At the PET-OMat-S (machine-learned potential) level, GeSb2Se2Te2 (No. 166) (biaxially strained by +1.5% in the (0001) plane) shows an atomic volume of 28 Å³/atom.
According to DFT (r2SCAN), Li2BeSiO4 (Pc) (remark: doubtful: it includes the strain energy of another functional's geometry) has a ΔE_f of -2.9 eV per atom.
According to DFT (PBE), LaNi3B (Imma) has a unit-cell parameter a of 4.938 Å, a lattice parameter b of 7.109 Å and a lattice parameter c of 8.268 Å. In the lab, LaNi3B (Imma) shows a = 4.97, b = 7.134, c = 8.3 Å (X-ray diffraction, on the paper's own axes).
At the DFT (PBEsol) level, BiGaN2 (No. 123) shows an atomic volume of 14 Å³/atom.
At the DFT (PBEsol) level, Al4AsP2Sb (No. 8) shows a density of 3.305 g/cm^3, a mean distance to the closest neighbouring atom of 2.417 Å, a unit-cell parameter a of 13.35 Å, a lattice parameter b of 4.023 Å, a lattice parameter c of 6.963 Å and a conventional-cell β of 100.0 degrees.
At the MACE-MPA-0 (machine-learned potential) level, N2TiZr (No. 123) (biaxially strained by +2.25% in the (100) plane, cell otherwise fixed) shows a strain energy per atom of 19.60 meV per atom and an average of the two in-plane principal stresses (tension taken as positive) of 12.03 GPa.
According to DFT (PBEsol), F2Sn (No. 136) (remark: without LO-TO splitting) has a highest optical phonon frequency at Γ of 352 cm-1.
At the DFT (PBE) level, O2PdZn (No. 53) (biaxially strained by -1% in the (010) plane) shows an atomic volume of 13 Å³/atom.
According to DFT (PBEsol), F3MoN3Te (No. 8) (fixed WMoN3F3 cell) has a mean distance to the closest neighbouring atom of 1.677 Å and an average Te-site bond length (6 nearest neighbors) of 2.347 Å.
At the DFT (PBEsol) level, Ga3AlN4 (Amm2) (+2% uniaxial strain along [010], other dimensions held) shows a minimum optical phonon frequency ω_min at the Γ point (imaginary modes negative) of 138.3 cm-1, an average high-frequency dielectric constant of 5.636 and a long-wavelength refractive index n_∞ averaged over polarisation directions of 2.374.
According to DFT (PBEsol), GaO3Y (No. 155) has a C33 of 216.3 GPa and a C44 of 59.96 GPa.
According to PET-OMAD-S+D3(BJ) (machine-learned potential), Cl3Cs2I3Pb2 (No. 25) has an atomic volume of 40 Å³/atom.